Calculated properties

[LDA] zincblende GaP (space group F-43m, No. 216), using the AlP cell parameters: average high-frequency dielectric constant = 10.81, polarization-averaged long-wavelength refractive index = 3.287, birefringence Δn (n_e − n_o) = 0.000; vs experiment: unstrained GaP (cubic, F-43m): electronic permittivity = 9.11; unstrained GaP (zincblende, F-43m): refractive index = 3.32 (at 299792 nm, at 1 THz)
[PBEsol] vacancy-ordered double perovskite Rb2SnCl6 (space group Fm-3m), +1.5% uniaxial strain along [110]: average high-frequency dielectric constant = 2.945, polarization-averaged long-wavelength refractive index = 1.716; vs experiment: unstrained Rb2SnCl6 (Fm-3m): refractive index = 1.658 (at 589 nm)
[PBE] ordered Mg0.25Zn0.75O (space group Pmm2, No. 25) (remark: doubtful): average high-frequency dielectric constant = 4.462, polarization-averaged long-wavelength refractive index = 2.112
[PBEsol] Zn3SSe2 (space group P3m1), +1% uniaxial strain along [1-100], other dimensions held (remark: doubtful): average high-frequency dielectric constant = 7.002, polarization-averaged long-wavelength refractive index = 2.646
[PBE] ClCu3S3Te (space group R3m, No. 160), (11-20) in-plane biaxial strain of +1%, no out-of-plane cell relaxation (remark: doubtful): average high-frequency dielectric constant = 10.29, polarization-averaged long-wavelength refractive index = 3.208
[PBEsol] AlBNP (space group P3m1, No. 156), -2% biaxial strain parallel to (0001) (remark: doubtful): average high-frequency dielectric constant = 7.535, polarization-averaged long-wavelength refractive index = 2.745
[PBEsol] Hf2O6Th (space group P-31m, No. 162): average high-frequency dielectric constant = 4.566, polarization-averaged long-wavelength refractive index = 2.137, birefringence Δn (n_e − n_o) = -0.120
[r²SCAN] AlCuO6Ti2 (space group R3, No. 146), +1.2% biaxial strain parallel to (0001) (remark: doubtful): average high-frequency dielectric constant = 8.003, polarization-averaged long-wavelength refractive index = 2.829
[PBEsol] CCu2N2 (space group I4/mmm, No. 139), -0.75% biaxial strain parallel to (100) (remark: doubtful): average high-frequency dielectric constant = 6.703, polarization-averaged long-wavelength refractive index = 2.589
[PBEsol] tetragonal BaO3Ti, +1% uniaxial deformation along [001]: average high-frequency dielectric constant = 5.837, polarization-averaged long-wavelength refractive index = 2.416, birefringence Δn (n_e − n_o) = -0.210; vs experiment: unstrained BaO3Ti (P4mm): electronic permittivity = 5.4; unstrained BaO3Ti (perovskite, P4mm): refractive index = 2.4; unstrained BaO3Ti (tetragonal, P4mm): size of the birefringence = 0.073 (single crystal, 293 K, average of four crystals, optically negative)
[PBEsol] BiBr6Cs2Li (space group Fm-3m, No. 225), +1% uniaxial deformation along [111]: average high-frequency dielectric constant = 3.987, polarization-averaged long-wavelength refractive index = 1.997, birefringence Δn (n_e − n_o) = -0.002
[PBEsol] Ag3VO4 (space group C2/c), -2.25% biaxial strain in the (001) plane, other dimensions held (remark: doubtful): average high-frequency dielectric constant = 7.567, polarization-averaged long-wavelength refractive index = 2.751
[PBEsol] MgO (space group Fm-3m, No. 225), (001) in-plane biaxial strain of -2.4%, no out-of-plane cell relaxation: average high-frequency dielectric constant = 3.215, polarization-averaged long-wavelength refractive index = 1.793, birefringence Δn (n_e − n_o) = 0.016; vs experiment: unstrained MgO (Fm-3m): refractive index = 1.74 (at 589 nm); unstrained MgO (NaCl type, Fm-3m): electronic permittivity = 2.95 (infrared reflectivity oscillator fit)
[PBE+D3(BJ)] Ga2SeS (space group P63mc) (remark: doubtful): average high-frequency dielectric constant = 7.174, polarization-averaged long-wavelength refractive index = 2.679; vs experiment: Ga2SeS (alloy, P63/mmc): electronic permittivity = 6.21 (single-oscillator fit of optical refractive index)
[PBEsol] AlAs2Ga2P (space group I-4m2, No. 119) (remark: doubtful): average high-frequency dielectric constant = 11.38, polarization-averaged long-wavelength refractive index = 3.373
[PBEsol] AgTlI2 (space group I4/mcm), +1% biaxial strain in the (001) plane, other dimensions held (remark: doubtful): average high-frequency dielectric constant = 7.090, polarization-averaged long-wavelength refractive index = 2.663
[PBEsol] ordered GaP0.5As0.5 (space group P-4m2, No. 115), +0.5% biaxial strain parallel to (100) (remark: doubtful): average high-frequency dielectric constant = 12.19, polarization-averaged long-wavelength refractive index = 3.491
[PBE+D3(BJ)] wurtzite CSi, +1% biaxial strain parallel to (0001): average high-frequency dielectric constant = 7.118; vs experiment: unstrained CSi (P63mc): electronic permittivity = 6.51 (in the basal plane, long-wavelength limit of Cauchy fit to measured indices)
[RPBE+D3] willemite-II N4Si3 (space group I-43d, No. 220): average high-frequency dielectric constant = 4.645; vs experiment: N4Si3 (amorphous): electronic permittivity = 4.2
[PBEsol] MgCd2SeTe2 (space group P3m1), -0.8% uniaxial strain along [1-100] (remark: doubtful): average high-frequency dielectric constant = 7.518, polarization-averaged long-wavelength refractive index = 2.742
[PBE] O2Ti (space group P6222, No. 180), +2% biaxial strain parallel to (10-10): average high-frequency dielectric constant = 3.675, polarization-averaged long-wavelength refractive index = 1.917; vs experiment: unstrained O2Ti (phase not stated): refractive index = 2.7 (in the visible); unstrained O2Ti (rutile, P42/mnm): electronic permittivity = 7 (single crystal, direction not clearly stated)
[PBEsol] InN4ScY2 (space group P2/m, No. 10), -1.5% biaxial strain parallel to (010) (remark: doubtful): average high-frequency dielectric constant = 10.33, polarization-averaged long-wavelength refractive index = 3.214
[PBEsol] Al2Ga3InP6 (space group P-4m2, No. 115), -3% biaxial strain parallel to (110) (remark: doubtful): average high-frequency dielectric constant = 9.950, polarization-averaged long-wavelength refractive index = 3.154
[LDA] zincblende GaN (space group F-43m, No. 216), +1.6% biaxial strain parallel to (001): average high-frequency dielectric constant = 5.994; vs experiment: unstrained GaN (zinc blende, F-43m): electronic permittivity = 5.35 (single crystal, 300 K)
[PBE] ordered Sn0.75Si0.25O2 (space group Cmmm, No. 65), +2% uniaxial deformation along [001] (remark: doubtful): average high-frequency dielectric constant = 4.655, polarization-averaged long-wavelength refractive index = 2.158
[PBE] alpha-BeO: average high-frequency dielectric constant = 3.095; vs experiment: electronic permittivity = 2.95 (wurtzite)
[PBEsol] Cd2MgTe4Zn (space group P3m1, No. 156) (remark: doubtful): average high-frequency dielectric constant = 7.938, polarization-averaged long-wavelength refractive index = 2.817
[PBEsol] AsBa2Cl2Cs (space group P-6m2, No. 187), +2.25% uniaxial deformation along [11-20] (remark: doubtful): average high-frequency dielectric constant = 4.770
[PBEsol] S2Se2TeZn5 (space group I-4m2, No. 119) (remark: doubtful): average high-frequency dielectric constant = 7.403, polarization-averaged long-wavelength refractive index = 2.721
[PBE] ScAlN2 (space group P3m1), at 16 GPa: average high-frequency dielectric constant = 6.143
[PBE] wurtzite ZnSe (space group P63mc), -1% biaxial strain in the (0001) plane (remark: doubtful): average high-frequency dielectric constant = 7.175, polarization-averaged long-wavelength refractive index = 2.679; vs experiment: unstrained ZnSe (F-43m): refractive index = 2.41 (infrared); unstrained ZnSe (cubic, F-43m): electronic permittivity = 5.9
[PBE] Cs2Cd2Cl3I3 (space group P-4m2) (remark: doubtful): average high-frequency dielectric constant = 4.501, polarization-averaged long-wavelength refractive index = 2.122